DFT results

| crystal | space group | system | method | remark | result | expt. |
|---|---|---|---|---|---|---|
| SnCa2S4 | Cm | - | DFT (r2SCAN) | - | electronic permittivity by r2SCAN 7.01 | - |
| BaLa3O3 | P4/nmm | - | DFT (r2SCAN) | - | density 6.04 g/cm³; energy above competing phases 49 meV/atom; cohesive energy 5.77 eV/atom; states at Fermi level 0.55 per eV per atom | - |
| AlN2O6F | Cmcm | - | r²SCAN+rVV10 | - | volume 11.2 Å³ per atom | - |
| Cu5La5O13 | P4/m | - | r²SCAN+U | - | computed band gap 0.10 eV | - |
| ordered PbZr0.5Ti0.5O3 | I4mm | - | hybrid DFT (HSE06) | - | computed least direct gap 3.87 eV; computed band gap with spin-orbit coupling 3.12 eV | - |
| WMg2Se5 | Pc | - | r²SCAN+rVV10 | - | net moment 0.00 μB per atom | - |
| Mo3CoP4 | P63/mmc | - | r²SCAN+rVV10 | - | volume 13.7 Å³ per atom | - |
| PdFe2Sb6 | Pnnm | j: 0.7, double counting: fixed, kelvin: 600 | PBEsol+DMFT at 600 K with J = 0.7 eV and a fixed double counting, paramagnetic | - | paramagnet's gap by DMFT 0.0 eV; mass enhancement by DMFT 2.10; electronic heat capacity coefficient γ by DMFT, per formula unit 32.1 mJ/(mol K²); paramagnet's largest lasting local moment along one axis by DMFT 0.63 μB; largest instantaneous local moment along one axis by DMFT 1.71 μB | - |
| D022 Ni3Cr | - | - | DFT (r2SCAN) | - | shear modulus 107 GPa; Young's modulus 271 GPa | - |
| PdTiO2 | Pmm2 | - | r²SCAN+U | the magnetic order is undecided | largest atomic moment 0.19 μB; magnetisation 0.03 T; size of the spin polarisation at Fermi level 22 %; lead of parallel spins over the best other order 1 meV per magnetic atom | - |
| Ni5Fe6TiO16 | P2/m | - | DFT (r2SCAN) | - | volume 10.2 Å³ per atom | - |
| FeVB2O6 | R-3 | - | r²SCAN+U | - | volume 9.0 Å³ per atom | - |
| TaVWCrAgAl | P4/nmm | - | DFT (r2SCAN) | - | volume 15.4 Å³ per atom | - |
| HBO2 | P212121 | - | DFT (r2SCAN) | - | bulk modulus 86 GPa | - |
| Ba4Ti3SiB8O24 | R-3c | - | r²SCAN+rVV10 | - | net moment 0.00 μB per atom | - |
| P3N5 | P21/c | - | hybrid DFT (HSE06) | - | computed least direct gap 4.09 eV | - |
| GaSi3N5 | Cm | - | DFT (r2SCAN) | - | density 3.97 g/cm³; energy above competing phases 137 meV/atom; cohesive energy 5.54 eV/atom | - |
| Ga2ZnSiN4 | Pc | - | DFT (r2SCAN) | - | energy of formation -0.79 eV per atom | - |
| AlMn2C | P63/mmc | - | DFT (r2SCAN) | - | volume 11.3 Å³ per atom | - |
| Ru2RhO6 | Pbcn | - | DFT (r2SCAN) | - | density 7.15 g/cm³; energy above competing phases 52 meV/atom; cohesive energy 4.98 eV/atom; states at Fermi level 0.39 per eV per atom | - |
| GaZnSi2P4 | C2 | - | r²SCAN+rVV10 | - | energy of formation -0.34 eV per atom | - |
| Y2Ge3N4 | P-3m1 | - | DFT (r2SCAN) | - | density 5.84 g/cm³; energy above competing phases 503 meV/atom; cohesive energy 4.77 eV/atom | - |
| CrFeMnLaN4 | Pmm2 | - | r²SCAN+rVV10 | - | density 6.80 g/cm³; energy above competing phases 109 meV/atom; cohesive energy 5.27 eV/atom; states at Fermi level 0.28 per eV per atom | - |
| BN | F-43m | - | HSEsol | - | computed least direct gap 10.65 eV; density 3.58 g/cm³; energy above competing phases -1280 meV/atom | density = 3.45 g/cm³ (cubic (borazon), single crystal); BN (hexagonal (layered), P63/mmc): smallest direct gap = 6.42 eV (film, 300 K, photocurrent excitation spectroscopy) |
| AlYSr2O5 | P21/c | - | DFT (r2SCAN) | - | density 4.88 g/cm³; energy above competing phases 27 meV/atom; cohesive energy 6.19 eV/atom | - |
| SnZnSiO5 | Pcca | - | r²SCAN+rVV10 | - | volume 12.6 Å³ per atom | - |
| IrSc2Ni3Ba6O18 | R-3m | - | r²SCAN+U | - | lead of parallel spins over the best other order -36 meV per magnetic atom | - |
| Ga2Mn3Cr | P4mm | - | DFT (PBEsol) | - | bulk modulus 209 GPa | - |
| GaMnMgCuO4 | I-4 | - | r²SCAN+U | - | volume 12.2 Å³ per atom | - |
| Fr2NaInCl6 | Fm-3m | - | HSEsol | - | computed least direct gap 4.54 eV; density 4.48 g/cm³; energy above competing phases -23 meV/atom | - |
| (103) ordered Mg0.5Zn0.5Te surface | I-42d | - | DFT (r2SCAN) | - | surface energy 0.46 J/m² | - |
| PaMn2GaGe | I4mm | (105) surface | DFT (r2SCAN) | - | surface energy 1.70 J/m² | - |